Computed values

Task: estimate the r2SCAN result for PtCoO2 [R-3m].
Answer: density of states within about 0.2 eV of the Fermi level 0.121 states/eV per atom

Q: What does SevenNet-l3i5 (machine-learned potential) give for rhombohedral GaScO3 [R32] (+1.2% biaxial strain in the (0001) plane)?
A: The volume is 11.2 Å³ per atom.

Q: What does PET-OMat-S (machine-learned potential) give for rock-salt YSe [Fm-3m]?
A: The shear modulus (Hill average) is 17.05 GPa, the Young's modulus (Hill average) is 47.52 GPa, the elastic constant C11 is 179.3 GPa, the elastic constant C12 is 22.34 GPa and the elastic constant C44 is 1.20 GPa.

Q: What does PET-OMAD-S (machine-learned potential) give for triclinic GeSiS2Se2 [P1] (P1 order with 58% unlike pairs)?
A: The volume is 24.4 Å³ per atom.

Task: estimate the r2SCAN result for an atomically thin sheet of MoSSe (+2% biaxial strain in its plane) (remark: without LO-TO splitting).
Answer: highest zone-center phonon 432 cm⁻¹

Task: estimate the optB86b-vdW result for monoclinic TiMoCN [Pm] (on the lattice of CrTiCN).
Answer: density of states within about 0.4 eV of the Fermi level 0.315 states/eV per atom

Q: What does PBE give for an atomically thin sheet of AgP2BiTe6?
A: The mean distance to the nearest neighbour is 2.554 Å, the height between the outermost atoms is 3.725 Å, the lattice constant a is 7.193 Å and the mean distance from the Te site to its first shell of neighbours is 2.489 Å.

Q: What does PBEsol give for orthorhombic Ta2C3 [Pnma]?
A: The volume is 10.7 Å³ per atom.

Task: estimate the rev-vdW-DF2 result for hexagonal WNbTe4 [P-6m2] (-1% biaxial strain in the (0001) plane).
Answer: strain normal to the (0001) plane 0.751 %

Task: estimate the SevenNet-l3i5 (machine-learned potential) result for cubic AlW2Nb [Fm-3m] (remark: without LO-TO splitting).
Answer: highest zone-center phonon 331 cm⁻¹

Q: What does PBEsol give for trigonal MgCdTe2 [P3m1]?
A: The formation energy is -0.60 eV per atom.

Task: estimate the PBEsol result for rhombohedral AlY3O6 [R3] (+0.8% biaxial strain in the (0001) plane).
Answer: lattice constant a 5.564 Å, lattice constant c 14.05 Å, density 5.153 g/cm³, mean distance to the nearest neighbour 2.039 Å, shortest distance from O to its first shell of neighbours 1.946 Å and longest distance from O to its first shell of neighbours 2.354 Å

Task: estimate the PBE result for tetragonal TiZrN2 [P4/mmm] (-1% biaxial strain in the (110) plane).
Answer: density of states within about 0.2 eV of the Fermi level 0.397 states/eV per atom, mean Fermi velocity 7.600 10⁵ m/s, energy relative to the unstrained cell 4.378 meV/atom and mean in-plane stress, positive in tension -6.600 GPa

Q: What does PBE+U give for orthorhombic GaCoCdO4 [Pnma]?
A: The formation energy is -1.61 eV per atom.

Task: estimate the LDA result for rhombohedral AgScS2 [R3m].
Answer: hole mass (harmonic mean over directions) 0.410 m_e

Task: estimate the MACE-MPA-0 (machine-learned potential) result for rhombohedral Pd4Fe [R-3m].
Answer: shear modulus (Hill average) 55.27 GPa, Young's modulus (Hill average) 147.9 GPa, elastic constant C11 241.6 GPa, elastic constant C12 114.3 GPa, elastic constant C13 96.72 GPa and elastic constant C33 275.4 GPa

Q: What does PBEsol give for monoclinic NbLaBa2O6 [C2/m] (-3.6% biaxial strain in the (001) plane) (remark: doubtful)?
A: The electron effective mass is 0.80 electron masses.

Task: estimate the PET-MAD-S 1.6 (machine-learned potential) result for monoclinic SiGe5N8 [Pm].
Answer: formation energy -0.37 eV per atom

Experimentally, unstrained ZnO (P63mc) has a highest zone-centre phonon of 551.7 cm⁻¹ (single crystal, 10 K, inelastic neutron scattering).
Task: estimate the r2SCAN+D3(BJ)-ATM result for B1 ZnO (+1% biaxial strain in the (001) plane) (remark: without LO-TO splitting).
Answer: highest zone-center phonon 289 cm⁻¹

Task: estimate the PBE result for trigonal ScGe2SbTe5 [P3m1] (+1.5% biaxial strain in the (0001) plane).
Answer: hole mass (harmonic mean over directions) 0.129 m_e

Q: What does r2SCAN+D3(BJ)-ATM give for orthorhombic Ti2ZrBa3O9 [Amm2]?
A: The volume is 13.4 Å³ per atom.

Task: estimate the PET-OMAD-S (machine-learned potential) result for rhombohedral Ta4Ge3 [R3m].
Answer: volume 16.8 Å³ per atom

Measurements on TaKO3 (Pm-3m) at ambient pressure find a volume of 12.69 Å³/atom (298 K, diffraction).
Task: estimate the PBEsol result for cubic TaKO3 [Pm-3m] (at 4 GPa).
Answer: volume 12.4 Å³ per atom

Task: estimate the HSE06@PBE result for Sn2GeSiO8 [Cmmm].
Answer: calculated smallest direct gap 3.282 eV

Task: estimate the r2SCAN result for orthorhombic TaVO4 [Pnc2].
Answer: calculated band gap 0.23 eV

Q: What does PBEsol+D3(BJ) give for tetragonal Ga4PNSb2 [I-4] (remark: doubtful)?
A: The hole mass (harmonic mean over directions) is 0.993 m_e.

Task: estimate the PBEsol result for Hg3SeTe2 [P-3m1] (on the lattice of Cd3SeTe2).
Answer: mean distance to the nearest neighbour 2.917 Å and mean distance from the Hg site to its 6 nearest neighbours 2.943 Å

When NiSi (Pnma) is measured, the highest zone-centre phonon is 398 cm⁻¹ (film, Raman scattering at room temperature).
Task: estimate the r2SCAN result for MnP-type NiSi (+1.2% uniaxial strain along [001]) (remark: without LO-TO splitting).
Answer: highest zone-center phonon 415 cm⁻¹

Q: What does PBEsol give for ZrMoSe5 [I4mm]?
A: The density of states within about 0.2 eV of the Fermi level is 0.631 states/eV per atom.

Task: estimate the PBE result for orthorhombic In4P2AsSb [Amm2].
Answer: lattice constant a 4.368 Å, lattice constant b 8.749 Å, lattice constant c 12.40 Å, density 5.032 g/cm³ and mean distance to the nearest neighbour 2.641 Å

Task: estimate the BLYP result for Ti2Nb2VN5 [I4mm] (+2% biaxial strain in the (100) plane) (remark: doubtful).
Answer: energy relative to the unstrained cell 10.48 meV/atom

As measured, unstrained GaP (F-43m) has a volume of 20.24 Å³/atom (diffraction).
Task: estimate the GFN1-xTB (tight binding) result for wurtzite GaP [P63mc] (+3% biaxial strain in the (0001) plane).
Answer: volume 23.6 Å³ per atom